| Compound | Space group | Case | expt. | Method | Remark | Result |
|---|---|---|---|---|---|---|
| MgHgSe2 | P-4m2 | - | - | TM | - | formation energy per atom -0.7 eV atom⁻¹ |
| InSH | Pm | +2% uniaxial strain along [001] | - | HSE06+D3 | - | computed E_g 2.5 eV |
| Br4C phase II | - | at 6 GPa | - | r²SCAN+rVV10 | - | computed E_g 2.5 eV |
| Ba2MnO6Te | P4/mmm | - | Ba2MnO6Te (Fm-3m): volume 13.91 Å³/atom (diffraction) | r²SCAN+rVV10 | - | volume per atom 14 Å³/atom |
| As2CoU | P4/nmm | - | - | DFT-PBEsol | - | formation energy per atom -0.5 eV atom⁻¹ |
| Al4InP4Sb | Imm2 | - | - | SevenNet-l3i5 (machine-learned potential) | - | volume per atom 24 Å³/atom |
| B1 NY | - | under biaxial strain of -1.6% in the (110) plane | - | DFT-PBEsol | - | min. optical phonon freq. at Γ (imag. as negative) 172.9 cm⁻¹ |
| Ag3POS3 | Cm | - | - | DFT-PBEsol | - | electron band mass 0.26 m_0 |
| Cu2Ni | Cmmm | - | - | EAM (force field) | - | volume per atom 12 Å³/atom |
| CrMo4Ni | P3m1 | - | - | vdW-DF2 | - | net spin moment 0.1 μB/atom |
| ZrGe2 | P6222 | - | - | DFT-PBEsol | - | formation energy per atom -0.6 eV atom⁻¹ |
| Au2Cr | I4/mmm | under uniaxial strain of -1.2% in the [001] direction | - | r²SCAN+rVV10 | - | volume per atom 17 Å³/atom |
| BeZnSe2 | Pmc21 | - | - | DFT (LDA) | doubtful: it includes the strain energy of another functional's geometry | formation energy per atom -0.7 eV atom⁻¹ |
| BrCsI | C2/m | C2/m ordered phase, 50% dissimilar pairs | - | MACE-MPA-0 (machine-learned potential) | - | relative energy vs. the Cm ordering with 100% heteroatomic pairs -35.94 meV per atom |
| BeCd3Mg2Te6 | P3m1 | under biaxial strain of -0.5% in the (0001) plane | - | mBJ | - | computed E_g 2.0 eV |
| Fe3Ga4Mn | P4/mmm | constrained to the MnFe3Al4 lattice | - | DFT-HSE06 | - | net spin moment 1.4 μB/atom |
| WSn3S5Se3 | Cm | - | - | SevenNet-0 (machine-learned potential) | - | formation energy per atom -0.4 eV atom⁻¹ |
| GeHfMnRh | F-43m | - | - | DFT-PBEsol | without LO-TO splitting | highest-frequency Γ mode without LO–TO splitting 242 cm⁻¹ |
| FePdS2 | P-6m2 | -3% uniaxial strain along [0001], other dimensions held | - | DFT (LDA) | - | D(E) averaged from about 0.2 eV below to about 0.2 eV above E_F 0.773 states/eV per atom; mean Fermi velocity ⟨v_F⟩ 3.125 10⁵ m/s; maximum atom-resolved spin moment 0.000 Bohr magnetons; energy difference ΔE with respect to the unstrained lattice 21.83 meV per atom; uniaxial stress σ (positive in tension) -17.42 GPa |
| Mo4W3 | Fmm2 | under uniaxial strain of -1.6% in the [001] direction | - | DFT-PBEsol | - | volume per atom 15 Å³/atom |
| Cl3H4NSn | R3 | - | - | r²SCAN+rVV10 | - | formation energy per atom -0.8 eV atom⁻¹ |
| InN8ScY6 | P2/m | under uniaxial strain of -0.8% in the [100] direction | - | GW (G0W0 from PBEsol) | - | computed E_g 1.1 eV |
| PTeU | P4/nmm | - | - | DFT-PBEsol | without LO-TO splitting | highest-frequency Γ mode without LO–TO splitting 305 cm⁻¹ |
| Au5Cu3 | P4/mmm | - | - | HSEsol | - | volume per atom 15 Å³/atom |